TlHgCl$_{3}$ (space group Pnma)
functional: DFT-LDA
heat of formation: -0.92 eV/atom

cotunnite-type BaBr$_{2}$
functional: r2SCAN-L
heat of formation: -2.45 eV/atom
experimental value: formation enthalpy = -754.5 kJ/mol (C23, 298 K)

Ba$_{2}$V$_{2}$Te$_{2}$O$_{11}$ (space group P2$_{1}$/m)
functional: PBE0
heat of formation: -2.23 eV/atom

β-BeI$_{2}$
functional: BLYP
remark: it relaxed far from the starting structure
heat of formation: -0.65 eV/atom
experimental value: BeI2 (phase not stated): formation enthalpy = -192.5 kJ/mol (298.15 K)

Co$_{3}$Al$_{2}$Si$_{3}$O$_{12}$ garnet
functional: r2SCAN0
heat of formation: -2.81 eV/atom

calcium ferrite-type SrIn$_{2}$O$_{4}$
functional: revTPSS
heat of formation: -2.04 eV/atom

EuB$_{6}$ (space group Pm$\bar{3}$m)
functional: vdW-DF2
heat of formation: -0.51 eV/atom

RhSi (space group P2$_{1}$/c)
functional: DFT (PBE)
heat of formation: -0.80 eV/atom
experimental value: RhSi (P213): formation enthalpy = -122.17 kJ/mol

marcasite-type RuP$_{2}$ (space group Pnnm)
functional: LAK
heat of formation: -0.60 eV/atom

B2 RhGa (space group Pm$\bar{3}$m)
functional: HSE06+D3
heat of formation: -1.02 eV/atom
experimental value: formation enthalpy = -146.4 kJ/mol (powder, high-temperature direct synthesis calorimetry)

CdCl2-type FeCl$_{2}$
functional: r2SCAN meta-GGA
heat of formation: -1.10 eV/atom
experimental value: formation enthalpy = -341.8 kJ/mol, or -1.181 eV/atom (lawrencite, 298 K)

NdFeO$_{3}$ (space group Pnma)
functional: r2SCAN meta-GGA
heat of formation: -2.76 eV/atom
experimental value: formation enthalpy = -1360 kJ/mol (compiled experimental thermochemistry)

CrB-type NiB
functional: PET-OMATPES (a learned potential that was trained on r2SCAN), at its own relaxed structure and not DFT's
heat of formation: -0.25 eV/atom
experimental value: formation enthalpy = -46 kJ/mol (quoted from thermochemical reference data)

La$_{5}$Ge$_{3}$ (space group P6$_{3}$/mcm)
functional: r2SCAN0
heat of formation: -0.93 eV/atom

Laves phase CsBi2 (space group Fd-3m)
functional: optB88-vdW
heat of formation: -0.42 eV/atom

cubic Fe$_{3}$O$_{4}$
functional: PBE0
heat of formation: -1.74 eV/atom
experimental value: formation enthalpy = -1117.1 kJ/mol (magnetite, 298 K)

FeBr$_{2}$ (space group P$\bar{3}$m1)
functional: r2SCAN+D4
heat of formation: -0.72 eV/atom
experimental value: formation enthalpy = -249.8 kJ/mol (298 K)

GdRu2 (space group P63/mmc)
functional: DFT (PBE)
heat of formation: -0.25 eV/atom
experimental value: formation enthalpy = -0.2249 eV/atom (powder, direct synthesis calorimetry)

Na$_{2}$ZnGe$_{2}$Se$_{6}$ (space group I4/mcm)
functional: r2SCAN meta-GGA
heat of formation: -0.73 eV/atom

chromite (FeCr$_{2}$O$_{4}$)
functional: BLYP
heat of formation: -1.86 eV/atom
experimental value: formation enthalpy = -1444.7 kJ/mol (chromite, 298 K)

C15 GdFe$_{2}$
functional: PET-OMat (a learned potential that was trained on PBE), at its own relaxed structure and not DFT's
heat of formation: 0.02 eV/atom
experimental value: formation enthalpy = -35 kJ/mol, or -0.12 eV per atom (at 298 K, by solution calorimetry)

Zr$_{5}$Ge$_{3}$ (space group P6$_{3}$/mcm)
functional: PET-MAD (a learned potential that was trained on r2SCAN), at its own relaxed structure and not DFT's
heat of formation: -0.88 eV/atom

Ba$_{5}$(BO$_{3}$)$_{3}$F (space group Pnma)
functional: BEEF-vdW
heat of formation: -2.97 eV/atom

Ni4B3 (space group Pnma)
functional: HSE06 hybrid DFT
heat of formation: -0.24 eV/atom
experimental value: formation enthalpy = -179.1 kJ/mol, or -0.2652 eV/atom (orthorhombic, 298 K)